DFT results

Q: What does PBEsol+DMFT give for the (001) surface of CrCoP (space group Pnma) (13.1 Å film)?
A: The computed bandgap energy is 0.00 eV.

Task: estimate the HSE12s result for the (10-11) surface of Ir3Cu2 (space group R-3m) (9.2 Å film) (remark: doubtful: it includes the strain energy of another functional's geometry).
Answer: E_surf 2.55 J/m²

Task: estimate the PBEsol result for a LuTlPo2(11-20) slab (space group R-3m) (13.2 Å film).
Answer: ionization energy 4.16 eV

Q: What does optPBE-vdW give for a Ga2Al3N5(001) slab (space group I4/mmm) (10.3 Å film)?
A: The E_surf is 1.58 J/m².

Q: What does r2SCAN+SOC give for a neutral native germanium interstitial (Ge_i) in GeNb2SiSb2 (space group P-4m2) (24-atom cell)?
A: The N(E) within ~0.4 eV of E_F is 0.377 states/eV per atom.

Q: What does PBEsol give for Ba3In2As4 (space group C2/m)?
A: The N(E) within ~0.4 eV of E_F is 0.123 states/eV per atom.

Q: What does LDA give for a MgCo3Al2(110) slab (space group P4/mmm) (8.1 Å film)?
A: The work function φ is 4.42 eV.

Q: What does SOGGA give for the neutral hydrogen interstitial (H_i) in Ca2Pt7CuP3 (space group I-4m2) (26-atom cell, from the pure elements) (remark: doubtful: it includes the strain energy of another functional's geometry)?
A: The ΔE_f is 0.19 eV.

Task: estimate the TM result for a (001) film of WMoIrAg (about 10 Å thick (on the ordered crystal's own axes), with Ta for the outermost Mo).
Answer: work function φ 3.98 eV

Q: What does AM05 give for Co5Ga (space group C2/m)?
A: The N(E) within ~0.4 eV of E_F is 1.218 states/eV per atom, the spin polarisation near the Fermi level is -61.06 % and the maximum site-projected spin moment is 1.529 μ_B.

Q: What does PBEsol give for tellurium-site bismuth (BiTe) in CdHg2SeTe2 (space group I-4m2) (1 in 10) (remark: doubtful)?
A: The M_tot per cell is 0.455 μ_B and the maximum site-projected spin moment is 0.072 μ_B.

Task: estimate the PBEsol+DMFT result for a neutral vacancy on the gallium sublattice (VGa) in Cr2GaSe4 (space group Fd-3m) (28-atom cell).
Answer: largest persistent d-electron local moment in the paramagnet 3.289 μ_B and maximum short-time (τ = 0) d-shell moment 3.501 μ_B

Task: estimate the r2SCAN result for Sb2InS4Cl (space group P-1).
Answer: computed bandgap energy 1.59 eV
Measurements on Sb2InS4Cl (C2/m) find a band gap of 1.8 eV (UV-vis diffuse reflectance).

Task: estimate the HSE06 result for the (111) surface of Ba2OsH6 (space group Fm-3m) (18.4 Å film).
Answer: computed direct band gap 2.465 eV

Q: What does PBEsol give for YScInN3 (space group Pmmn)?
A: The ΔH_f is -1.20 eV/atom.

Task: estimate the HSE06 result for a sodium tetraiodoaluminate(100) slab (space group I-4) (14.3 Å film).
Answer: computed direct band gap 4.865 eV